{"compound": "Sc6Sn2O", "space_group": "#164", "method": "r2SCAN+rVV10", "volume per atom [Å^3/atom]": 19.6}
{"compound": "ordered In0.6Ga0.2Al0.2As", "space_group": "#160", "method": "DFT (PBEsol)", "volume per atom [Å^3/atom]": 26.0}
{"compound": "PdMg", "space_group": "R-3m", "measured": "PdMg (Pm-3m): volume = 15.78 Å³/atom (diffraction)", "method": "DFT (PBEsol)", "volume per atom [Å^3/atom]": 15.5}
{"compound": "GeO2", "space_group": "Ama2", "measured": "GeO2 (P42/mnm): volume = 9.21 Å³/atom (diffraction)", "method": "HSE06 hybrid DFT", "volume per atom [Å^3/atom]": 16.8}
{"compound": "CuSi", "space_group": "#71", "system": "at 10 gigapascals", "method": "GAM", "volume per atom [Å^3/atom]": 12.7}
{"compound": "CaCu2Zn3", "space_group": "#191", "method": "GAM", "volume per atom [Å^3/atom]": 17.7}
{"compound": "W2RuAg", "space_group": "#65", "method": "optB88-vdW", "volume per atom [Å^3/atom]": 15.5}
{"compound": "Cr3C", "space_group": "Immm", "method": "HSE06 hybrid DFT", "volume per atom [Å^3/atom]": 9.9}
{"compound": "SrGa3", "space_group": "#166", "method": "vdW-DF-cx", "volume per atom [Å^3/atom]": 23.6}
{"compound": "NbVTa2", "space_group": "#225", "method": "OFR2", "volume per atom [Å^3/atom]": 16.6}
{"compound": "ordered Ba0.5Sr1.5CuO2Se", "space_group": "#107", "method": "DFT (PBEsol)", "volume per atom [Å^3/atom]": 17.9}
{"compound": "ordered Hf0.5Zr0.5Si", "space_group": "#38", "method": "DFT-LDA", "volume per atom [Å^3/atom]": 16.6}